DFT results

[TPSS] wurtzite aluminum nitride (space group P63mc, No. 186): electron band mass = 0.29 m_0
[PBEsol] CdPb2S2Se (space group P-3m1, No. 164): computed E_g = 0.51 eV
[PBEsol] gallium antimonide-I, +1% [001] uniaxial strain: bulk modulus K = 50 GPa; vs measured: unstrained GaSb (zincblende, F-43m): bulk modulus 56.3 GPa
[TPSS] GaAlP2 (space group R3m): volume per atom = 20.7 A^3/atom
[PET-OMat-S (machine-learned potential)] NTaW (space group P3m1, No. 156) (remark: without LO-TO splitting): highest optical phonon frequency at Γ = 473 1/cm
[PBEsol] hcp hafnium: electronic density of states near the Fermi level (within about 0.2 eV) = 0.797 states/eV per atom, ⟨v_F⟩ = 3.937 10⁵ m/s, polarization-averaged intraband plasma energy = 4.245 eV, in-plane Drude plasma frequency = 4.160 eV, unscreened plasma frequency along c = 4.410 eV, product of resistivity and electron mean free path, averaged over directions = 13.53 10⁻¹⁶ Ω m²
[PBEsol] antiperovskite NSbSr3: Voigt-Reuss-Hill Poisson ratio ν_VRH = 0.179, isotropic aggregate V_P = 4.635 km/s, transverse acoustic velocity v_T in polycrystalline form = 2.899 km/s, Debye temperature Θ_D from the average sound velocity = 316.9 K
[PBEsol] C15 ZrZn2 (space group Fd-3m): volume per atom = 16.1 A^3/atom; vs measured: volume 16.86 Å³/atom (diffraction)